Calculated properties

Pt₄Co₅Fe [Amm2]
functional: DFT (r2SCAN)
net magnetic moment μ: 1.44 μ_B/atom

MnO₂, (001)-cut slab, around 10 angstroms thick, outermost oxygen swapped out for sulfur
functional: hybrid DFT (HSE06)
net magnetic moment μ: 1.00 μ_B/atom

Mn₂SSe₂ [R3̄m]
functional: DFT (LDA)
net magnetic moment μ: 1.23 μ_B/atom

Rh₂NdGe₂ [I4/mmm]
functional: hybrid DFT (HSE06)
net magnetic moment μ: 0.76 μ_B/atom
experiment: saturation moment per atom 0.518 μB (in a saturating field, 4.2 K, extraction magnetometry)

Fe₄MoTa [P3̄m1], (101̄0) facet, film 4.0 angstroms in thickness
functional: DFT (r2SCAN)
net magnetic moment μ: 1.51 μ_B/atom

RhPd4Ni4, (100) film, about 8 Å thick (on the ordered crystal's own axes), with Au for the outermost Ni
functional: DFT (PBEsol)
net magnetic moment μ: 0.43 μ_B/atom

PdEuP [P6₃/mmc]
functional: PBEsol+U+SOC
net magnetic moment μ: 2.22 μ_B/atom

NaTl2CrCl6 [P-3m1]
functional: r2SCAN+SOC
net magnetic moment μ: 0.30 μ_B/atom

ZnY₂DyMg₃Si₂ [Amm2]
functional: DFT (PBEsol)
net magnetic moment μ: 0.50 μ_B/atom

Ni2Pt2Ag5 [Immm]
functional: hybrid DFT (HSE06)
net magnetic moment μ: 0.30 μ_B/atom

Pd₂MnO₆ [P3̄1m], two-dimensional (2D) nanosheet, 1-layer slab
functional: r2SCAN+rVV10
net magnetic moment μ: 0.33 μ_B/atom

CoRh₂W, (100)-cut slab, ~8 Å thick ({0001} of the parent hexagonal lattice), outermost Co replaced by Mo
functional: DFT (r2SCAN)
net magnetic moment μ: 0.20 μ_B/atom

Ni3Sn-type Pt₃U
functional: r2SCAN-L
net magnetic moment μ: 0.06 μ_B/atom

Ni₂FeCa₄C₅ [C2/m]
functional: DFT (LDA)
remark: not the ground state
net magnetic moment μ: 0.14 μ_B/atom

SrCuCo2F8 [Cmmm], (010) surface, 10.8 Å film
functional: LDA (VWN)
net magnetic moment μ: 0.48 μ_B/atom

Au₄PtCr₃ [Cmmm]
functional: DFT (PBEsol)
remark: not the ground state; doubtful: it relaxed to a cell whose proportions differ from the given one's by over 8%
net magnetic moment μ: 1.49 μ_B/atom

CrIr4 [I4/m], (001) surface, 3.8 Å film
functional: DFT (PBEsol)
remark: doubtful
net magnetic moment μ: 0.35 μ_B/atom

GaFe₆Si [P4/mmm]
functional: DFT (PBEsol)
net magnetic moment μ: 1.35 μ_B/atom

Ni5Cu2 [C2/m]
functional: DFT (r2SCAN)
net magnetic moment μ: 0.45 μ_B/atom

IrFe₇ [I4/mmm]
functional: r2SCAN+rVV10
net magnetic moment μ: 2.51 μ_B/atom

VIn₂O₅ [Cmcm], (001) facet, film 15.4 angstroms in thickness
functional: hybrid DFT (HSE06)
net magnetic moment μ: 0.12 μ_B/atom

PtPd3Ni4 [I4/mmm], (100) surface, 3.8 Å film
functional: DFT (r2SCAN)
net magnetic moment μ: 0.68 μ_B/atom

VSn2 [P6222]
functional: MGGAC
net magnetic moment μ: 0.33 μ_B/atom

Fe₂P₂O₇ [P2₁/c], (010) facet, film 4.9 angstroms in thickness
functional: hybrid DFT (HSE06)
net magnetic moment μ: 0.73 μ_B/atom

IrCo4 [I4/m]
functional: DFT (PBEsol)
net magnetic moment μ: 1.01 μ_B/atom

SnRhU [P6̄2m]
functional: DFT (PBEsol)
net magnetic moment μ: 0.70 μ_B/atom

Ga₂Co₅Mn [I4/mmm], (100) facet, film 8.0 angstroms in thickness
functional: HISS
net magnetic moment μ: 1.57 μ_B/atom

Ga₅AlMn₂ [C222]
functional: HISS
net magnetic moment μ: 1.01 μ_B/atom

Ni₄PdMn [P1̄]
functional: DFT (r2SCAN)
net magnetic moment μ: 1.15 μ_B/atom

Fe₂MnGe [F4̄3m], (110) facet, film 6.0 angstroms in thickness
functional: DFT (PBEsol)
net magnetic moment μ: 1.74 μ_B/atom

Ba2Mn2AlIn5 [I4/mmm]
functional: DFT (r2SCAN)
remark: not the ground state
net magnetic moment μ: 0.35 μ_B/atom

RbCrSe2 [P-3m1], (11-20) surface, 5.7 Å film
functional: DFT (PBEsol)
net magnetic moment μ: 0.75 μ_B/atom